Simulation summary

ZrRh (Pm-3m)
functional: PBEsol
density ρ: 9.344 g cm⁻³
mean nearest-neighbour distance: 2.819 Å
lattice parameter along the a axis: 3.255 Å
average nearest-neighbor distance at the 8-coordinate Zr site: 2.819 Å
observed: a = 3.295 Å (diffraction)

KScZr2O6 (Amm2)
functional: r2SCAN
density ρ: 4.263 g cm⁻³
mean nearest-neighbour distance: 2.095 Å
lattice parameter along the a axis: 8.225 Å
cell parameter along the b axis: 5.716 Å
c-axis lattice parameter: 6.007 Å
average nearest-neighbor distance at the 4-coordinate Zr site: 2.044 Å

rhombohedral Cu2Cl3 (R-3c)
functional: LDA
density ρ: 4.574 g cm⁻³
mean nearest-neighbour distance: 2.365 Å
lattice parameter along the a axis: 5.984 Å
c-axis lattice parameter: 16.40 Å
average nearest-neighbor distance at the 6-coordinate Cu site: 2.408 Å

wurtzite ZnS (P6_3mc), wurtzite starting geometry
functional: PBEsol
density ρ: 4.209 g cm⁻³
mean nearest-neighbour distance: 2.319 Å
lattice parameter along the a axis: 3.782 Å
c-axis lattice parameter: 6.207 Å
minimum Zn–neighbor distance d_min: 2.319 Å
observed: density 4.09 g/cm³ (wurtzite 2H, X-ray density), a = 3.822, c = 6.259 Å (hexagonal)

SrAg4SnO4 (C2)
functional: PBE
density ρ: 6.373 g cm⁻³
mean nearest-neighbour distance: 2.138 Å
lattice parameter along the a axis: 8.873 Å
cell parameter along the b axis: 8.878 Å
c-axis lattice parameter: 6.292 Å
β (conventional cell): 132.5 deg

Li2TaSbO6 (R-3)
functional: PBEsol
density ρ: 6.505 g cm⁻³
mean nearest-neighbour distance: 1.968 Å
lattice parameter along the a axis: 5.172 Å
c-axis lattice parameter: 13.64 Å
average nearest-neighbor distance at the 6-coordinate Sb site: 1.987 Å

L21 TmAg2In
functional: PBEsol
density ρ: 10.13 g cm⁻³
mean nearest-neighbour distance: 2.985 Å
lattice parameter along the a axis: 6.893 Å
average nearest-neighbor distance at the 8-coordinate Ag site: 2.985 Å
observed: a = 6.867 Å (diffraction)

rhombohedral ordered PbS0.5Se0.5 (R-3m)
functional: PBEsol
density ρ: 8.073 g cm⁻³
mean nearest-neighbour distance: 2.982 Å
lattice parameter along the a axis: 4.244 Å
c-axis lattice parameter: 20.79 Å
average nearest-neighbor distance at the 6-coordinate Pb site: 3.001 Å

tetragonal WNi (P4/mmm)
functional: PBEsol
density ρ: 15.54 g cm⁻³
mean nearest-neighbour distance: 2.633 Å
lattice parameter along the a axis: 2.643 Å
c-axis lattice parameter: 3.711 Å
average nearest-neighbor distance at the 14-coordinate Ni site: 2.790 Å

PbSiCSn (Pmn21)
functional: PBEsol
density ρ: 7.637 g cm⁻³
mean nearest-neighbour distance: 2.284 Å
lattice parameter along the a axis: 3.177 Å
cell parameter along the b axis: 9.496 Å
c-axis lattice parameter: 5.275 Å
average distance from the Pb site to the atoms in its nearest-neighbour shell: 3.015 Å

hexagonal ZrN (P-6m2)
functional: PBE
density ρ: 7.019 g cm⁻³
mean nearest-neighbour distance: 2.327 Å
lattice parameter along the a axis: 3.138 Å
c-axis lattice parameter: 2.920 Å
average nearest-neighbor distance at the 6-coordinate Zr site: 2.327 Å
observed: ZrN (Fm-3m): density 7.32 g/cm³ (theoretical density)

WTiS3Se (Cm)
functional: PBE+D3(BJ)
density ρ: 6.205 g cm⁻³
mean nearest-neighbour distance: 2.422 Å
lattice parameter along the a axis: 23.80 Å
cell parameter along the b axis: 3.230 Å
c-axis lattice parameter: 5.680 Å
β (conventional cell): 94.02 deg